Simulation summary

Task: estimate the GGA-PBE result for VOs3B4 (vanadium osmium boride) (Cmcm).
Answer: E_form -0.21 eV per atom

Q: What does PBE+D3(BJ) give for MgZnSn2O6 (R3) (remark: doubtful: it includes the strain energy of another functional's geometry)?
A: The E_form is -1.81 eV per atom.

Task: estimate the GGA-PBEsol result for ZnSnO3 (zinc tin oxide) (C2/m).
Answer: E_form -1.62 eV per atom

Task: estimate the PBE+U result for Ag2V9O19 (C2/m).
Answer: E_form -2.21 eV per atom

Task: estimate the WC result for Cs2TiBr3I3 (R3m) (remark: doubtful: it includes the strain energy of another functional's geometry).
Answer: E_form -1.51 eV per atom

Task: estimate the LDA result for TiVO4 (titanium vanadium oxide) (I-4m2) (starting structure Pmn2_1).
Answer: E_form -3.06 eV per atom

Q: What does GGA-PBEsol give for MgHf2O5 (magnesium hafnium oxide) (Cmcm) (remark: doubtful: it includes the strain energy of another functional's geometry)?
A: The E_form is -3.42 eV per atom.

Task: estimate the GGA-PBEsol result for AuYS2 (gold yttrium sulfide) (P3m1).
Answer: E_form -1.11 eV per atom

Q: What does GGA-PBE give for ZrTiN2 (zirconium titanium nitride) (R-3m)?
A: The E_form is -1.69 eV per atom.

Q: What does GGA-PBE give for PbHfO3 (lead hafnium oxide) (I4/m) (remark: doubtful: it includes the strain energy of another functional's geometry)?
A: The E_form is -2.48 eV per atom.

Q: What does MACE-MPA-0 (machine-learned potential) give for Ca2TiSnO6 (calcium titanium tin oxide) (Pmm2)?
A: The E_form is -2.75 eV per atom.

Q: What does MACE-MPA-0 (machine-learned potential) give for cubic perovskite LaScO3 (Pm-3m)?
A: The E_form is -3.49 eV per atom.

Task: estimate the GGA-PBE result for Mg7Dy13Co4 (R3m).
Answer: E_form -0.14 eV per atom

Task: estimate the PET-OMat-S (machine-learned potential) result for YLaAl2Si2 (yttrium lanthanum aluminum silicide) (Imm2).
Answer: E_form -0.63 eV per atom

As measured, PtSi (Pnma) has a formation enthalpy of -120 kJ/mol (298.15 K).
Task: estimate the GGA-PBE result for PtSi (platinum silicide) (P63/mmc) (remark: doubtful: it includes the strain energy of another functional's geometry).
Answer: E_form -0.54 eV per atom

In the lab, LaIn3 (Pm-3m) shows a formation enthalpy of -49.94 kcal/mol, or -0.5414 eV/atom (AuCu3 type, 298 K, DTA).
Q: What does SCAN give for LaIn3 intermetallic (Pm-3m) (remark: doubtful: it includes the strain energy of another functional's geometry)?
A: The E_form is -0.64 eV per atom.

Task: estimate the r²SCAN result for Li2SiWO6 (P4/m).
Answer: E_form -2.36 eV per atom

Q: What does r²SCAN give for IrCuAl2 intermetallic (P4/mmm) (remark: doubtful: it includes the strain energy of another functional's geometry)?
A: The E_form is -0.62 eV per atom.

Task: estimate the PET-OMat-S (machine-learned potential) result for Sb2GaP2As (P3m1).
Answer: E_form 0.08 eV per atom

Q: What does r²SCAN give for Sr2LaTaO6 (strontium lanthanum tantalum oxide) (P4/mmm)?
A: The E_form is -3.03 eV per atom.

Task: estimate the GGA-PBEsol result for La2FeO4 (I4/mmm).
Answer: E_form -2.71 eV per atom

Q: What does revPBE give for V4Pd2AlBi intermetallic (Cm)?
A: The E_form is -0.01 eV per atom.

Task: estimate the LDA result for Zn5S3Se2 (Cm).
Answer: E_form -0.83 eV per atom

Q: What does GGA-PBE give for defect stannite ZnIn2Se4?
A: The E_form is -0.60 eV per atom.

Task: estimate the GGA-PBE result for Pr2Fe4Ge5 (praseodymium iron germanide) (Ibam).
Answer: E_form -0.18 eV per atom

Q: What does GGA-PBE give for Pb3S2Se (Immm) (remark: doubtful: it includes the strain energy of another functional's geometry)?
A: The E_form is -0.54 eV per atom.

Q: What does r²SCAN give for Ca2SeSO2 (R3m) (remark: doubtful: it includes the strain energy of another functional's geometry)?
A: The E_form is -1.86 eV per atom.

Q: What does AM05 give for CoAg3 (R-3m)?
A: The E_form is 0.26 eV per atom.

Task: estimate the MACE-MPA-0 (machine-learned potential) result for SnGe2Se3 (P4/mmm).
Answer: E_form -0.27 eV per atom

Task: estimate the GGA-PBE result for KCrAs2S7 (C2) (remark: doubtful: it includes the strain energy of another functional's geometry).
Answer: E_form -0.38 eV per atom

Task: estimate the GGA-PBE result for La7Fe2Pb intermetallic (P4/mbm).
Answer: E_form -0.06 eV per atom

Experimentally, ZrMn2 (P63/mmc) has a formation enthalpy of -74.1 kJ/mol (powder, high-temperature direct synthesis calorimetry).
Task: estimate the GGA-PBE result for C14 ZrMn2 (remark: doubtful: it includes the strain energy of another functional's geometry).
Answer: E_form -0.13 eV per atom